Simulation summary

According to vdW-DF3-opt1, β-tin telluride (-2.25% uniaxial strain along [001]) has a lowest optical phonon at the zone centre (negative if imaginary) of 14.35 cm⁻¹.

According to r2SCAN meta-GGA, Y₂Cu₃Zn (space group No. 166) (on the lattice of Y2Ir3Zn) has a resistivity times mean free path, ρλ (along c) of 10.03 10⁻¹⁶ Ω m².

At the TM level, Hf4O (space group Pm-3m) shows a density of states within about 0.2 eV of the Fermi level of 0.689 states/eV per atom.

According to r2SCAN meta-GGA, In4AlP4As (space group Imm2) has a theoretical smallest direct gap of 1.211 eV.

At the GGA-PBEsol level, RbHBrI (space group No. 6) shows a theoretical band gap of 3.80 eV.

According to HISS+SOC, Li₅Pt (space group No. 189) (remark: without LO-TO splitting) has a highest zone-center phonon of 460 cm⁻¹.

According to GGA-PBEsol, Ir₄P₄Te₃S (space group No. 146) (+3% biaxial strain in the (0001) plane, other dimensions held) (remark: without LO-TO splitting) has a highest zone-center phonon of 367 cm⁻¹.

At the DD-r2SCANH level, PdO2 (space group P-3m1) shows a theoretical band gap of 1.88 eV.

At the PET-MAD-S 1.6 (machine-learned potential) level, wurtzite GaN (space group P63mc) (+2% biaxial strain in the (10-10) plane) (remark: without LO-TO splitting) shows a highest zone-center phonon of 647 cm⁻¹. Measurements on unstrained GaN (P63mc) find a highest zone-centre phonon of 692 cm⁻¹ (300 K, inelastic x-ray scattering).

At the DFT-LDA level, In₈P₇As (space group No. 160) (remark: doubtful: the gap is so narrow that the bands may be inverted) shows an electron effective mass of 0.03 electron masses.

According to rVV10, Cu₂TeI₆ (space group No. 148) has a volume of 35.7 Å³ per atom.

At the DFT-LDA level, KLiCdO₂ (space group No. 12) (remark: doubtful: it includes the strain energy of another functional's geometry) shows a formation energy of -1.59 eV per atom.

At the DFT-LDA level, NiAs-type niobium monosulfide (+3% biaxial strain in the (10-10) plane) (remark: without LO-TO splitting) shows a highest zone-center phonon of 372 cm⁻¹.

According to HSE06 hybrid DFT, tungsten dioxide (space group No. 225) (-0.5% biaxial strain in the (001) plane) (remark: without LO-TO splitting) has a highest zone-center phonon of 578 cm⁻¹.

According to GGA-PBEsol, Li₂InAlSeS₃ (space group No. 1) (+0.8% biaxial strain in the (001) plane) has an energy relative to the unstrained cell of 0.317 meV/atom and a mean in-plane stress, positive in tension of 0.288 GPa.

At the r2SCAN meta-GGA level, SrPdGe₃ (space group No. 42) shows a volume of 20.7 Å³ per atom.

At the HSE06 hybrid DFT level, NaAg₄Br₅ (space group No. 139) (+0.8% biaxial strain in the (001) plane) shows a volume of 25.3 Å³ per atom.

According to r2SCAN meta-GGA, LiYTe₂ (space group No. 141) has an electron effective mass of 0.34 electron masses.

According to PET-OMat-S (machine-learned potential), BaPd₃Au₂ (space group No. 191) (remark: without LO-TO splitting) has a highest zone-center phonon of 190 cm⁻¹.

According to LC-ωPBE, Cu2CdSiSe4 (space group I-42m) has a theoretical smallest direct gap of 6.373 eV, a shear modulus (Hill average) of 29.64 GPa, a Young's modulus (Hill average) of 78.54 GPa, an elastic constant C11 of 104.0 GPa, an elastic constant C12 of 66.10 GPa and an elastic constant C13 of 60.68 GPa.

At the r2SCAN+D3(BJ) level, SrTa₂S₄O₂ (space group No. 5) (remark: doubtful: it includes the strain energy of another functional's geometry) shows an energy of mixing from SrTa2O6 and SrTa2S6 in the P-31m structure of -8.342 meV/atom.

According to TM, TaVIr2O8 (space group Immm) has a theoretical band gap of 0.00 eV.

At the r2SCAN+D3(BJ) level, PCl₂Br (space group No. 1) shows an electron effective mass of 0.53 electron masses.

According to GFN1-xTB (tight binding), Ge₄Si₃C (space group No. 156) (remark: without LO-TO splitting) has a highest zone-center phonon of 505 cm⁻¹.

At the LDA (VWN) level, alpha-beryllium oxide (+2% biaxial strain in the (10-10) plane) shows a theoretical smallest direct gap of 7.174 eV. Measurements on unstrained BeO (wurtzite, P63mc) find a band gap of 10.59 eV.

According to GGA-PBEsol, KZrSbO5 (space group C2/c) has a formation energy of -2.20 eV per atom.

According to SCAN+rVV10, Mg₂Rh₆C (space group No. 225) has a formation energy of -0.31 eV per atom.

According to r2SCAN meta-GGA, Sr₂ZnIn₃ (space group No. 8) has a volume of 28.1 Å³ per atom.

At the SevenNet-l3i5 (machine-learned potential) level, Ag3O2 (space group R-3m) shows a volume of 18.3 Å³ per atom.

According to MACE-MPA-0 (machine-learned potential), Ta₂W₃Ge (space group No. 166) has a bulk modulus of 250 GPa.

At the DFT-LDA level, Sr₃Ga₂S₆ (space group No. 139) shows a formation energy of -1.50 eV per atom.

According to PBEsol+DMFT, Sc₃Mn₂Zn (space group No. 123) has a largest lasting moment of a d shell in the paramagnet of 2.123 μB and a largest instantaneous moment of a d shell of 2.705 μB.